YScPd2 (Immm) by vdW-DF2 => density of states within about 0.4 eV of the Fermi level 0.823 states/eV per atom
NaLiTiCrSe4 (P2/m) by HSE06 => net moment 0.50 μB/atom
PdSn4 intermetallic (Ccce) by r²SCAN => volume 24.2 Å³/atom; vs measured: volume 23.55 Å³/atom (diffraction)
Ru3PtGa4 (R-3m), Ge substituting for Ga (14-fold site), 1 in 16 by r²SCAN => substitution energy 0.31 eV
cesium magnesium thallium chloride CsMgTlCl6 (P312), point defect S_Cl, 1-in-18 replacement by r²SCAN => substitution energy 2.60 eV
K2MnCl6 (Fm-3m), F substituting for Cl, 1 in 24 by PBEsol+DMFT => largest lasting moment of a d shell in the paramagnet 3.236 μB, largest instantaneous moment of a d shell 3.447 μB
YGa4Al intermetallic (Pmma), neutral point defect Al_Ga (next to 1 Al, 8 Ga and 3 Y), 48-atom simulation cell by HISS => density of states within about 0.4 eV of the Fermi level 0.297 states/eV per atom
barium iridium oxide Ba2Ir3O8 (C2/m), (110) slab, film 16.7 angstroms in thickness by HSE06 => density of states within about 0.2 eV of the Fermi level 0.145 states/eV per atom
TiRuRhZn (F-43m), (110) surface, 8.5 Å film by GGA-PBEsol => surface energy 2.25 J/m2
strontium bismuth oxide SrBiO3 (R3), neutral point defect Li_i, 30 atoms per supercell, pure elements as reference by GGA-PBEsol => defect formation energy -1.35 eV
lithium iridium oxide Li4IrO5 (I4/m), (001) slab, film 7.8 angstroms in thickness by r²SCAN => density of states within about 0.2 eV of the Fermi level 0.673 states/eV per atom
lanthanum yttrium gallium nitride La2YGa3N6 (C2) by SOGGA => mean electron mass 0.73 m_e
Zn2Cd2SSeTe2 (Amm2) by r²SCAN (remark: doubtful: it includes the strain energy of another functional's geometry) => energy of mixing from Cd4SSeTe2 and Zn4SSeTe2 in the Amm2 structure 14.03 meV/atom
magnesium cadmium zinc selenide MgCdZn2Se4 (Pmm2), neutral point defect V_Se (next to 2 Cd and 2 Zn), 32-atom simulation cell by LDA => computed widest gap near the Fermi level 1.125 eV, computed gap between filled and empty levels 1.125 eV
WMoSeTe3 (P3m1), Fe substituting for Mo (site 1 of 2), 1 in 6 by r2SCAN+rVV10 => substitution energy 2.02 eV
Na2TaBiO6 (R3) by MACE-MPA-0 (machine-learned potential) => bulk modulus 114 GPa